DFT results

Compound & Space group & Case & Functional & Remark & Result & experiment \\
\hline
ordered Cd$_{0.5}$Zn$_{0.5}$Te & #156 & - & MACE-MPA-0 (machine-learned potential) & - & mean atomic volume 33.2 Å3/atom & - \\
KLi2P & Pmmn & - & PET-OMAD-S+D3(BJ) (machine-learned potential) & without LO-TO splitting & highest-frequency Γ mode without LO–TO splitting 500 cm-1 & - \\
ordered TlGaS$_{1.5}$Te$_{0.5}$ & #156 & external pressure of 1.5 GPa & r2SCAN+D3(BJ) & without LO-TO splitting & highest-frequency Γ mode without LO–TO splitting 286 cm-1 & - \\
beta-TeO$_3$ & - & - & hybrid DFT (HSE06) & - & calculated band gap 2.91 eV & optical gap 3.1 eV (at an unstated temperature, by diffuse reflectance) \\
TaW$_2$Mo & #44 & - & MACE-MPA-0 (machine-learned potential) & - & mean atomic volume 16.4 Å3/atom & - \\
GdSnN & #129 & external pressure of 0.5 GPa & hybrid DFT (HSE06) & without LO-TO splitting & highest-frequency Γ mode without LO–TO splitting 528 cm-1 & - \\
TaAgNiCu & #119 & keeping the TaRhNiCu lattice & DFT (r2SCAN) & - & calculated band gap 0.00 eV & - \\
ScGaAlN$_3$ & #107 & external pressure of 2.5 GPa & DD-PBE0 & - & calculated direct band gap 1.536 eV & - \\